MnAl(AsO4)2 (C2) by DFT-HSE06 → E (HSE06) 49 GPa, shear modulus μ 23.5 GPa, bulk modulus calculated with the HSE06 hybrid functional 18 GPa, polycrystalline Poisson's ratio 0.054
SrNi4O8 (R-3m) by DFT-HSE06 → E (HSE06) 142 GPa, HSE06 shear modulus G 56 GPa, bulk modulus calculated with the HSE06 hybrid functional 105 GPa, ratio of Young's modulus to density 31.3 GPa cm³/g
TiTa3WB5O20 (Imm2) by DFT-HSE06 → E (HSE06) 437 GPa, HSE06 shear modulus G 174 GPa, B_0 299 GPa
LuBi3O6 (R-3) by DFT-HSE06 → E (HSE06) 87 GPa, shear modulus μ 35.5 GPa, bulk modulus calculated with the HSE06 hybrid functional 54 GPa
B3P3N8 (P-4) by DFT-HSE06 → E (HSE06) 503 GPa, shear modulus μ 211.6 GPa, B_0 268 GPa
Al5Ta2V3O14N2 (P1) by DFT-HSE06 → E (HSE06) 312 GPa, HSE06 shear modulus G 122 GPa, B_0 236 GPa
silicon(IV) oxide (SiO2) (Fd-3m) by DFT-HSE06 → E (HSE06) 154 GPa, HSE06 shear modulus G 58 GPa, B_0 159 GPa; vs expt.: SiO2 (amorphous): Young's modulus 72.4 GPa (fiber); SiO2 (amorphous, fused silica): bulk modulus 38 GPa; SiO2 (amorphous, silica glass): shear modulus 31.2 GPa
Al6WO12 (P-1) by DFT-HSE06 → E (HSE06) 351 GPa, HSE06 shear modulus G 141 GPa, B_0 227 GPa
Ni3CoO4 (R-3m) by DFT-HSE06 → E (HSE06) 259 GPa, HSE06 shear modulus G 100 GPa, B_0 207 GPa
Ge2SiO6 (Pbcn) by DFT-HSE06 → E (HSE06) 434 GPa, shear modulus μ 173.7 GPa, bulk modulus calculated with the HSE06 hybrid functional 289 GPa
BaSrAlTaO6 (F-43m) by DFT-HSE06 → E (HSE06) 277 GPa, HSE06 shear modulus G 111 GPa, B_0 182 GPa
Ruddlesden-Popper SrLa2Al2O7 (I4/mmm) by DFT-HSE06 → E (HSE06) 250 GPa, HSE06 shear modulus G 99 GPa, B_0 177 GPa; vs expt.: shear modulus 100 GPa, bulk modulus 137 GPa
Ni6Co2Mn6MoO24 (P-3) by DFT-HSE06 → E (HSE06) 308 GPa, HSE06 shear modulus G 121 GPa, bulk modulus calculated with the HSE06 hybrid functional 223 GPa, maximum Young's modulus E_max 325 GPa
MnTi2O6 (Pbcn) by DFT-HSE06 → E (HSE06) 295 GPa, HSE06 shear modulus G 114 GPa, bulk modulus calculated with the HSE06 hybrid functional 237 GPa, ratio of Young's modulus to density 63.1 GPa cm³/g
monoclinic germanium(IV) oxide by DFT-HSE06 → E (HSE06) 381 GPa, HSE06 shear modulus G 152 GPa, B_0 257 GPa; vs expt.: GeO2 (P42/mnm): bulk modulus 259 GPa (single crystal, ultrasonics); GeO2 (amorphous): Young's modulus 43 GPa; GeO2 (tetragonal, P42/mnm): shear modulus 150 GPa
Cr2SiO6 (P42/mnm) by DFT-HSE06 → E (HSE06) 345 GPa, shear modulus μ 132.5 GPa, bulk modulus calculated with the HSE06 hybrid functional 287 GPa